crystal & space group & system & method & result & expt. \\
\hline
Hf$_{2}$ZrTaSe$_{8}$ & - & sheet, uniaxial strain of -1% in the sheet plane, transverse to the shortest primitive vector & PBEsol & lattice constant a 3.642 Å; b-axis lattice constant 12.49 Å; nearest-neighbor distance averaged over all atoms 2.619 Å; thickness between the outermost atoms 3.248 Å; d$_{min}$(Ta–first shell) 2.583 Å; distance from Ta to its farthest first-shell neighbor 2.601 Å & - \\
ZrHf$_{3}$N$_{4}$ & No. 166 & - & SevenNet-l3i5 (machine-learned potential) & lowest optical-branch frequency at the BZ center (negative for an imaginary mode) 82.06 cm⁻¹ & - \\
CdTe & No. 194 & - & PBEsol & V/N 27.3 A^3/atom & CdTe (F-43m): volume = 34.01 Å³/atom (diffraction) \\
Sr2HfSnO6 & P4/mbm & - & MACE-MPA-0 (machine-learned potential) & V/N 13.8 A^3/atom & - \\
Cd$_{4}$Hg$_{4}$Te$_{7}$Se & No. 156 & +2.4% (10$\bar{1}$0) biaxial strain & Stillinger-Weber (force field) & V/N 33.9 A^3/atom & - \\
TaGeC$_{2}$ & No. 156 & ordered P3m1 structure with 25% unlike-atom pairs & LDA & V/N 12.7 A^3/atom & - \\
Cr & Im-3m & - & TPSS & V/N 11.2 A^3/atom & volume = 11.99 Å³/atom (diffraction) \\
IrRh & No. 47 & under uniaxial strain of -1.5% in the [001] direction & r2SCAN & distance from Rh to its farthest first-shell neighbor 2.711 Å; mean transverse strain ε$_{trans}$ 0.352 % & - \\